- CaGa2Te4 in P-42m: PET-MAD-S 1.6 (machine-learned potential) lowest optical phonon at the zone centre (negative if imaginary) 51.27 cm⁻¹
- Ni4Pd3 in I4/mmm: PET-OMat-S (machine-learned potential) elastic constant C44 105.3 GPa, Poisson's ratio (Hill average) 0.336, longitudinal speed of sound in a polycrystal 5.135 km/s, transverse speed of sound in a polycrystal 2.551 km/s, elastic Debye temperature 364.3 K
- sodium aluminum fluoride in I4/mmm, 5 GPa: PBEsol volume 13 Å³ per atom [observed: Na3AlF6 (P21/c) at ambient pressure: volume 11.79 Å³/atom (295 K, diffraction)]
- Y2Mo2O7 in Fd-3m, +1.6% uniaxial strain along [001]: r2SCAN density of states within about 0.4 eV of the Fermi level 0.222 states/eV per atom, spin polarisation near the Fermi level 99.97 %, largest spin moment on one atom 1.765 μB, energy relative to the unstrained cell 2.338 meV/atom, uniaxial stress, positive in tension 4.019 GPa
- Sr2Zn4Ga3Sn in P-4m2, (110) biaxial strain, ε = -1.2%: r2SCAN volume 21 Å³ per atom
- SbAs3Te6 in P21/m: r2SCAN0 theoretical smallest direct gap 1.529 eV
- CH4N2Se in P4/nmm: RS-DDH theoretical band gap 5.9 eV
- WCuAl in Imma: PBEsol+SOC density of states within about 0.2 eV of the Fermi level 0.292 states/eV per atom
- FeRuIr4 in P2/m: PBEsol+SOC net moment 0.3 μB per atom
- Na2MgH4 in I4/mmm: LDA (remark: doubtful) mean electron mass 0.57 electron masses
- La8IrRuZn6 in Cmmm: WC density of states within about 0.4 eV of the Fermi level 0.807 states/eV per atom
- zinc sulphide in P3m1, 2 GPa: MACE-MPA-0 (machine-learned potential) volume 20 Å³ per atom [observed: ZnS (4-layer polytype, P63mc) at ambient pressure: volume 19.81 Å³/atom (diffraction)]
- CaMn2O5 in Pmmn, uniaxial strain ε = +1% along [001]: r2SCAN largest spin moment on one atom 2.689 μB, energy relative to the unstrained cell 0.238 meV/atom, uniaxial stress, positive in tension 1.038 GPa
- Hg3Zn5S6Se2 in P3m1, (0001) biaxial strain, ε = -0.8%: optPBE-vdW energy relative to the unstrained cell 1.046 meV/atom, mean in-plane stress, positive in tension -0.765 GPa
- Hf4TiAl3 in Fmmm, (001) biaxial strain, ε = +4.5%: r2SCAN lattice constant a 6.433 Å, lattice constant b 8.286 Å, lattice constant c 11.86 Å, density 8.854 g/cm³, mean distance to the nearest neighbour 2.943 Å, shortest distance from Ti to its first shell of neighbours 2.933 Å
- Ba2NiCuAs2 in P-6m2: MACE-MPA-0 (machine-learned potential) (remark: without LO-TO splitting) top optical phonon 173 cm⁻¹
- HfNi2Si2 in I4/mmm, uniaxial strain ε = -0.5% along [110]: r2SCAN density of states within about 0.2 eV of the Fermi level 0.493 states/eV per atom, energy relative to the unstrained cell 0.241 meV/atom, uniaxial stress, positive in tension -1.048 GPa
- Ti2P2O9 in P21/c, uniaxial strain ε = -1.6% along [010]: HSE06 (remark: doubtful) mean electron mass 5.24 electron masses
- body-centered cubic sulfur hexafluoride, 6 GPa: HSE06+D3 (remark: doubtful: the pseudopotential, basis or grid may have caused an error) volume 11 Å³ per atom [observed: SF6 (C2/m) at ambient pressure: volume 12.64 Å³/atom (diffraction)]
- SrCuO6I in P312: PBEsol+DMFT largest lasting moment of a d shell in the paramagnet 1.604 μB, largest instantaneous moment of a d shell 1.690 μB
- W2TiS2Se4 in P3m1: PBEsol+DMFT largest lasting moment of a d shell in the paramagnet 0.078 μB, largest instantaneous moment of a d shell 1.462 μB, mass enhancement of the quasiparticles 1.078
- UPSe in P4/nmm: PBEsol+SOC net moment 0.5 μB per atom [observed: UPSe (I4/mmm): saturation moment per atom 0.3433 μB (5 K, spontaneous moment from easy-axis magnetisation)]
- cubic potassium hexachlorostannate: PBE0 theoretical smallest direct gap 4.509 eV
- Cd8SeTe7 in R3m: r2SCAN theoretical band gap 0.9 eV
- Pb3In2Zn2P4 in P-3m1: AM05 (remark: doubtful: it includes the strain energy of another functional's geometry) energy of formation 0.0 eV per atom
- fct iron platinum, [110]–[001] shear strain: +1.5%: r2SCAN mean distance to the nearest neighbour 2.665 Å, shortest distance from Fe to its first shell of neighbours 2.665 Å, longest distance from Fe to its first shell of neighbours 2.729 Å
- aluminum selenide in Pna21, 6 GPa: r2SCAN theoretical smallest direct gap 1.319 eV [observed: Al2Se3 (wurtzite, P63mc) at ambient pressure: band gap 3.1 eV (298 K)]
- NbFeIr2 in P4/mmm: PBEsol lowest optical phonon at the zone centre (negative if imaginary) 120.3 cm⁻¹
- Tl2ZnSnSe4 in I-42m: HSE12 theoretical smallest direct gap 1.329 eV, hole mass (harmonic mean over directions) 0.533 m_e
- Fe5MnSi2 in P-4m2: PBEsol volume 11 Å³ per atom
- beryllium selenide in P-3m1, constrained to the BeS lattice: rev-vdW-DF2 theoretical smallest direct gap 3.995 eV [observed: unstrained BeSe (zincblende, F-43m): smallest direct gap 5.5 eV (direct gap at zone centre)]
- Ag3Cu5 in P2/m, +3% biaxial strain in the (001) plane, other dimensions held: HSE06 (remark: doubtful: the k-mesh, or the interpolation on it, may be too coarse) density of states within about 0.2 eV of the Fermi level 0.224 states/eV per atom